According to r2SCAN+rVV10, AuAlSe2 (No. 121) has an E_hull of 91 meV atom⁻¹, an atomisation energy per atom of 3.79 eV atom⁻¹, a crystallographic density Dx of 6.25 g/cm3 and a ΔEf with SOC of -0.543 eV atom⁻¹.
According to DFT-r2SCAN, Sc3CSF (No. 11) has a ΔHf of -1.92 eV atom⁻¹.
According to DFT-HSE06, Ho(NO3)3 (No. 14) (remark: 4f levels left out) has a calculated Eg of 5.35 eV.
At the r2SCAN shifted to the HSE06 gap level, NaAgPdCl6 (P42nm) shows a calculated E_onset − Eg of 0.03 eV, an absorption threshold for vertical transitions at α = 10 μm⁻¹ of 1.37 eV, an absorption coefficient at 589 nm from direct transitions of 32 per μm and a photovoltaic efficiency limit of a 0.5 μm film from direct optical transitions of 32.6 %.
According to DFT-r2SCAN, SrNiCu (No. 187) has an absorption cross section per unit volume of a small sphere in water from 400 to 700 nm of 17 μm²/μm³ and an absorption cross section per unit volume of a small sphere in water from 700 to 1350 nm of 6.6 μm²/μm³.
According to DFT-r2SCAN, Sc4HfN4 (No. 87) has a ΔHf of -1.90 eV atom⁻¹.
According to r2SCAN + spin-orbit coupling, Cs2MgBe2Se4 (No. 12) has a band gap Eg including spin-orbit coupling (r2SCAN) of 2.96 eV.
According to DFT-r2SCAN, Mg2Ni21B6 (No. 225) has a distance between the nearest nickel and boron atoms of 2.06 Å, a Ni–Ni nearest-neighbor distance of 2.39 Å and a distance between the nearest magnesium and nickel atoms of 2.44 Å.
Experiment gives N2 (Pa-3) an optical gap of 8.5 eV (film, 6 K, VUV absorption). At the DFT-HSE06 level, alpha-nitrogen (No. 205) shows a calculated direct band gap of 9.68 eV and a calculated band gap including spin-orbit coupling of 9.65 eV.
At the r2SCAN+rVV10 level, AgInTeS (No. 9) shows a modulus of rigidity of 14.0 GPa, a Young's modulus E of 38.4 GPa, a negative ratio of transverse to axial strain of 0.37, a crystallographic density Dx of 5.58 g/cm3, a bulk modulus of 50.2 GPa and an elastic anisotropy index Aᵁ of 1.2.
At the DFT-r2SCAN level, Co5Si (No. 123) shows a ħω_p (intraband, unscreened) of 5.61 eV, a minimum unscreened ħω_p over polarizations of 5.17 eV, a lowest plasmon energy of 18.52 eV, a plasmonic FOM (−Re ε/Im ε) at 633 nm of 0.20, a solar absorptivity of the opaque material of 36 % and a visible light transmittance of a 10 nm film of 22 %.
According to DFT-r2SCAN, V2RuIr5 (Amm2) has a ⟨q_Bader⟩(V) of 1.36 e, a ⟨q_Bader⟩(Ru) of -0.05 e and a ⟨q_Bader⟩(Ir) of -0.53 e.
At the DFT-r2SCAN level, niobium pentoxide (No. 19) shows a ⟨q_Bader⟩(Nb) of 2.86 e and a ⟨q_Bader⟩(O) of -1.14 e.
At the DFT-r2SCAN level, RbK2PuF6 (No. 14) shows a distance between the nearest plutonium and fluorine atoms of 2.27 Å, a distance between the nearest potassium and fluorine atoms of 2.60 Å and a distance between the nearest rubidium and fluorine atoms of 2.68 Å.
According to DFT-r2SCAN, Sr3RhRu2O9 (P-3m1) has a mean atoms-in-molecules (AIM) basin volume for Sr of 15.9 Å³, a mean atoms-in-molecules (AIM) basin volume for Rh of 10.8 Å³, a mean atoms-in-molecules (AIM) basin volume for Ru of 9.9 Å³ and a mean atoms-in-molecules (AIM) basin volume for O of 11.8 Å³.
According to DFT-r2SCAN, La2Pt4SnGe3 (No. 115) has a crystallographic density Dx of 11.4 g/cm3.
At the DFT-r2SCAN level, Co2RhSi2 (No. 127) shows a calculated Eg of 0.00 eV.
At the DFT-r2SCAN level, CeRh3B2 (P6/mmm) shows an EFG Vzz (Rh) of -2.72 ×10²¹ V/m², an EFG asymmetry (Rh) of 0.01, an EFG Vzz (B) of -0.13 ×10²¹ V/m², an EFG asymmetry (B) of 0.00, a modulus of the boron nuclear quadrupole coupling e²Qq/h of 0.131 MHz and a highest nuclear quadrupole resonance frequency of boron of 0.065 MHz.
At the DFT-r2SCAN level, MgScAlO4 (No. 74) shows an elastic stiffness C11 of 330 GPa, an elastic stiffness C12 of 96.0 GPa, an elastic stiffness C13 of 128 GPa, an elastic stiffness C22 of 349 GPa, an elastic stiffness C23 of 129 GPa and an elastic stiffness C33 of 301 GPa.
At the DFT-HSE06 level, Sr3O(OH)4 (P-3m1) shows a calculated direct band gap of 5.01 eV and a calculated band gap including spin-orbit coupling of 4.99 eV.
At the DFT-r2SCAN level, BaRuRhAs2 (No. 119) shows a 450 nm reflectance of 40 %, a 550 nm reflectance of 41 %, a 633 nm reflectance of 48 % and a 650 nm reflectance of 48 %.
At the DFT-r2SCAN level, Hf2FePdCu2Al2 (P-4m2) shows a modulus of the aluminum nuclear quadrupole coupling e²Qq/h of 1.50 MHz and a highest nuclear quadrupole resonance frequency of aluminum of 0.428 MHz.
According to DFT-r2SCAN, MnRh4 (No. 87) has a mean atoms-in-molecules (AIM) basin volume for Mn of 9.9 Å³ and a mean atoms-in-molecules (AIM) basin volume for Rh of 14.7 Å³.
According to r2SCAN+U, Li2CdFeF6 (No. 1) has a ΔHf of -2.74 eV atom⁻¹.